wakefieldite (YVO4) was studied in PET-OMat-S+D3(BJ) (machine-learned potential), where its elastic modulus C44 equals 41.96 GPa, its Voigt-Reuss-Hill Poisson ratio ν_VRH equals 0.337, its longitudinal sound velocity v_l (polycrystalline) equals 6.844 km s⁻¹, its polycrystalline transverse sound velocity equals 3.391 km s⁻¹ and its elastic Debye temperature θ_D equals 475.9 K. In the lab, it shows a C44 of 48.2 GPa (zircon, 300 K, ultrasonic). In the lab, YVO4 (I41/amd) shows a Poisson's ratio of 0.33 (single crystal, Nd-doped). ZrMn6AlIn4Sn (P-6m2) was studied in PET-OMat-S (machine-learned potential), where its elastic modulus C44 equals 37.77 GPa, its frequency of the highest optical mode at Γ in the computed cell equals 317.7 cm-1, its mixing energy relative to ZrMn6AlSn5 and ZrMn6AlIn5 in the P-6m2 structure equals 13.35 meV/atom, its Voigt-Reuss-Hill Poisson ratio ν_VRH equals 0.237, its longitudinal sound velocity v_l (polycrystalline) equals 4.277 km s⁻¹ and its polycrystalline transverse sound velocity equals 2.511 km s⁻¹. Ga2S2Te (I41md) was studied in r²SCAN, where its elastic modulus C44 equals 24.20 GPa, its Voigt-Reuss-Hill Poisson ratio ν_VRH equals 0.200, its longitudinal sound velocity v_l (polycrystalline) equals 3.782 km s⁻¹, its polycrystalline transverse sound velocity equals 2.315 km s⁻¹ and its elastic Debye temperature θ_D equals 256.9 K. Within MACE-MPA-0 (machine-learned potential), trigonal TiMn2O6 (#162) (remark: not the ground state) is found to have an elastic modulus C44 of 111.5 GPa, a Voigt-Reuss-Hill Poisson ratio ν_VRH of 0.278, a longitudinal sound velocity v_l (polycrystalline) of 8.244 km s⁻¹, a polycrystalline transverse sound velocity of 4.570 km s⁻¹ and an elastic Debye temperature θ_D of 703.6 K.